| crystal | symmetry | case | method | remark | net spin moment [Bohr magnetons per atom] | expt. |
|---|---|---|---|---|---|---|
| CoFeVSi | F-43m, cubic | - | TASK | doubtful | 0.48 | CoFeVSi (alloy, Fm-3m): saturation moment per atom = 0.525 μB (film, 10 K, saturation magnetisation) |
| CuNi | Pm-3m, cubic | on the lattice of PdCu | OFR2 | - | 0.11 | - |